crystal; space group; system; theory; remark; result; measured
Fe4Co3Ni; I4/mmm; -; DFT (PBEsol); -; magnetic moment 2.15 Bohr magnetons per atom; -
TlBiMo2O6; Pmm2; -; r2SCAN+rVV10; -; density of states within about 0.2 eV of the Fermi energy 0.262 states/eV per atom; -
C3Si; P3m1; [0001]–[1-100] shear strain: +1.2%; HSE06@PBE; -; computed E_gap 2.09 eV; -
GeZn2PSb; P4mm; P = 6 GPa; DFT (PBE); -; volume per atom 20.2 Å³/atom; -
2H-aluminum nitride; -; -; DFT (PBEsol); -; "G_Hill 120.3 GPa; Hill Young's modulus E_H 300.8 GPa; C11 380.6 GPa; C12 135.9 GPa; C13 106.1 GPa"; shear modulus = 137 GPa (ceramic, 298 K, hot-pressed), Young's modulus = 345 GPa (bulk value), C11 = 410 GPa, C12 = 149 GPa, C13 = 100 GPa (wurtzite, 300 K)
periclase (magnesia); -; -; DFT-LDA; without LO-TO splitting; highest Γ-point phonon frequency 409 1/cm; highest zone-centre phonon = 396 cm⁻¹ (rocksalt, single crystal, 300 K, infrared spectroscopic ellipsometry)
bismuth-IV; Cmce; [010]–[100] shear strain: +1.8%; DFT (PBE); doubtful: the k-mesh, or the interpolation on it, may be too coarse; density of states within about 0.2 eV of the Fermi energy 0.555 states/eV per atom; -
delta-Pd2Al3; P-3m1; -1.5% biaxial strain in the (11-20) plane; PET-OMat-S (machine-learned potential); -; volume per atom 16.0 Å³/atom; -
calcium selenate; P6_222; -; HSE06@PBE; -; computed E_gap 5.92 eV; -
ZrWTi2O8; Pmmm; -; SevenNet-l3i5 (machine-learned potential); -; "G_Hill 77.65 GPa; Hill Young's modulus E_H 206.4 GPa; Poisson's ratio (Voigt–Reuss–Hill average) 0.329; v_L (polycrystal) 7.232 km/s; transverse acoustic velocity v_T in polycrystalline form 3.651 km/s; Debye temperature Θ_D from the average sound velocity 534.6 K"; -
Ru3WO8; R-3; biaxial ε_∥ = +2.4%, (0001) plane; LDA (VWN); -; density of states within about 0.4 eV of the Fermi energy 0.656 states/eV per atom; -
PbSiGe2; P3m1; -2.4% axial strain along [1-100] at fixed cross-section; DFT (PBEsol); doubtful: the k-mesh, or the interpolation on it, may be too coarse; density of states within about 0.2 eV of the Fermi energy 0.145 states/eV per atom; -
MgSnGe2O7; C2; -; MACE-MPA-0 (machine-learned potential); -; lowest zone-center optical phonon frequency (negative if imaginary) 29.43 1/cm; -
AuNiPdSn; P3m1; biaxial ε_∥ = -1%, (11-20) plane; DFT (PBEsol); doubtful: the k-mesh, or the interpolation on it, may be too coarse; density of states within about 0.2 eV of the Fermi energy 0.492 states/eV per atom; -
La2Au2SnAs; P-6m2; -2% biaxial strain in the (0001) plane; DFT (PBE); -; "a-axis length 4.577 angstrom; unit cell dimension c 8.396 angstrom; ρ 9.433 g/cm3; average nearest-neighbor distance 2.877 angstrom; shortest As–X distance (X in the first shell) 2.643 angstrom; distance from As to its farthest first-shell neighbor 2.643 angstrom"; -
TiSiC2; P63mc; -; optB88-vdW; -; computed E_gap 1.21 eV; -
SnGe; I-4m2; biaxial ε_∥ = -0.5%, (110) plane; LDA (VWN); -; "density of states within about 0.2 eV of the Fermi energy 0.459 states/eV per atom; avg. Fermi velocity v_F 12.15 10⁵ m/s"; -
Si2CN4; Aea2; -; DFT (PBEsol); -; computed E_gap 4.28 eV; -
CdMg4S5; R3m; -; PET-OMAD-S (machine-learned potential); without LO-TO splitting; highest Γ-point phonon frequency 395 1/cm; -
nickel thiophosphate; C2/m; biaxial ε_∥ = +1.5%, (001) plane; rVV10; -; lowest zone-center optical phonon frequency (negative if imaginary) 103.5 1/cm; -
ZrNb2N3; Immm; biaxial ε_∥ = -2.4%, (100) plane; DFT (PBE); -; volume per atom 10.9 Å³/atom; -
zuktamrurite (iron diphosphide); -; +4.5% (001) biaxial strain, out-of-plane dimension fixed; HSE06 hybrid DFT; -; computed E_gap 1.71 eV; unstrained FeP2 (C18, Pnnm): band gap = 0.4 eV
bromellite (beryllia); -; -; DFT (PBE); -; computed E_gap 7.67 eV; band gap = 10.5 eV (300 K, average over anisotropy)
GaZnInO4; R3m; -; r2SCAN meta-GGA; -; ΔH_f -1.88 eV per atom; -
strontium hafnate; P6_3/mmc; keeping the SrTiO3 lattice; r2SCAN meta-GGA; -; electron effective mass 0.50 m_e; -
InGaS3; C2/m; -; DFT (PBE); doubtful; hole conductivity effective mass (directional harmonic mean) 1.136 m_e; -
Pr2VCrO6; P4/mmm; -; DFT (PBE); -; volume per atom 11.6 Å³/atom; -
Sr2TiTaO6; P4/mmm; -; SevenNet-0 (machine-learned potential); -; ΔH_f -3.08 eV per atom; -
LaZr3Si4; Pm; -2.25% biaxial strain in the (001) plane; r2SCAN meta-GGA; -; volume per atom 19.2 Å³/atom; -
paraelectric LN; -; biaxial ε_∥ = -3%, (0001) plane; DFT-LDA; -; strain along the (0001) plane normal 2.591 %; -
WC-type MoN; P-6m2; -; DFT (PBE); -; "ρ 8.955 g/cm3; average nearest-neighbor distance 2.188 angstrom; a-axis length 2.873 angstrom; unit cell dimension c 2.853 angstrom; average distance from the Mo site to its 6 nearest neighbors 2.188 angstrom"; "a = 2.86, c = 2.8 Å (Bh (WC type)); MoN (hexagonal): density = 9.18 g/cm³ (theoretical (full) density)"
Cd6S5Se; Cm; -; HSE06@PBE; -; computed E_gap 1.90 eV; -